Within DFT (PBE), α-quartz SiO2(0001) surface (#154) (7.3 Å film) is found to have an ionization energy of 8.4 eV. Experimentally, SiO2 (amorphous) has an ionisation energy of 9.4 eV. Within DFT (PBEsol), ScCuS2(11-20) surface (#156) (5.6 Å film) is found to have an ionization energy of 5.0 eV. A sheet of β-InSe (1 layer) was studied in r2SCAN+D3(BJ), where its ionization energy equals 6.3 eV. GeTi2O6(001) surface (#5) (11.9 Å film) was studied in DFT (PBE), where its ionization energy equals 7.0 eV. ordered CdS0.2Se0.8(11-20) surface (#160) (6.5 Å film) was studied in RPBE, where its ionization energy equals 5.6 eV. Within DFT (PBEsol), ordered InP0.5Sb0.5(11-20) surface (#160) (4.4 Å film) is found to have an ionization energy of 5.1 eV. Within PBE0@PBE, MgSn2O3(010) surface (#11) (6.0 Å film) is found to have an ionization energy of 5.6 eV. CdMnTe2(11-20) surface (#160) (4.6 Å film) was studied in vdW-DF2 (remark: not the ground state), where its ionization energy equals 4.8 eV. KMgBi(100) surface (#129) (4.9 Å film) was studied in DFT (PBEsol), where its ionization energy equals 3.1 eV. YAlInN3(11-20) surface (#156) (8.1 Å film) was studied in r2SCAN meta-GGA, where its ionization energy equals 4.0 eV. Within r2SCAN+D3(BJ), ordered Ga0.8Al0.2P(100) surface (#44) (7.8 Å film) is found to have an ionization energy of 5.7 eV. Within rev-vdW-DF2, PbCdSeTe(11-20) surface (#160) (6.4 Å film) is found to have an ionization energy of 5.0 eV. Within HSE06@PBE, a sheet of rhombohedral MoS2 (2 layers) (remark: doubtful) is found to have an ionization energy of 5.6 eV. In the lab, MoS2 (2H monolayer, P63/mmc) shows an ionisation energy of 6.02 eV (monolayer, UPS). Within DFT (PBE), the (110) surface of SrCaPBr (P4/mmm) (9.2 Å film) is found to have an ionization energy of 3.3 eV. ordered Al0.5Ga0.5P(11-20) surface (#156) (7.8 Å film) was studied in DFT (PBE), where its ionization energy equals 5.7 eV. TiSiO4(100) surface (#65) (6.3 Å film) was studied in r2SCAN meta-GGA, where its ionization energy equals 8.1 eV. Within DFT (PBE), monoclinic Ga2S3(010) surface (#9) (9.8 Å film) is found to have an ionization energy of 6.2 eV. CuTlSe2(110) surface (#122) (6.2 Å film) was studied in WC, where its ionization energy equals 5.1 eV. A sheet of PtPBr (#156) (3 layers) was studied in rSCAN (remark: doubtful), where its ionization energy equals 5.4 eV. Within PBE+D3(BJ), a sheet of HfSSe (#10) (2 layers) is found to have an ionization energy of 5.7 eV. Within rVV10, the (10-10) surface of wurtzite AlN (P63mc) (10.8 Å film) is found to have an ionization energy of 5.8 eV. When AlN (P63mc) is measured, the ionisation energy is 9.5 eV (air-exposed epitaxial film, unchanged after sputter and anneal, synchrotron ARUPS). Within DFT (PBE), the (010) surface of alumotantite (AlTaO4) (11.3 Å film) is found to have an ionization energy of 7.0 eV. Within DFT (PBE), α-PbF2(010) surface (#62) (5.8 Å film) is found to have an ionization energy of 6.3 eV. Within WC, ordered Sn0.5Ge0.5N(010) surface (#46) (11.7 Å film) is found to have an ionization energy of 4.5 eV. Within PBE+D3(BJ), a sheet of SnSeS (#1) (2 layers) (remark: doubtful) is found to have an ionization energy of 6.3 eV. A sheet of InS (#160) (4 layers) was studied in PBE+D3(BJ) (remark: doubtful), where its ionization energy equals 5.9 eV. A (001) film of ZrGeO4 (about 10 Å thick, with S for the outermost O) was studied in PBE0@PBE, where its ionization energy equals 7.0 eV. Within DFT-LDA, the (010) surface of herzenbergite (SnS) (4.0 Å film) is found to have an ionization energy of 5.4 eV. In experiments on SnS (Pnma), the ionisation energy is 4.71 eV (single crystal, 300 K, XPS). Within DFT (PBE), Ta2O5(110) surface (#65) (7.4 Å film) is found to have an ionization energy of 6.7 eV. The (11-20) surface of CdZnTe2 (P3m1) (4.4 Å film) was studied in r2SCAN meta-GGA, where its ionization energy equals 5.9 eV. zinc-blende ZnS(110) surface (11.4 Å film) was studied in DFT (PBE), where its ionization energy equals 6.0 eV. In the lab, it shows an ionisation energy of 7.5 eV ((110) face, photoemission). A sheet of TiPt2S2Se4 was studied in DFT (PBE) (remark: doubtful), where its ionization energy equals 5.4 eV.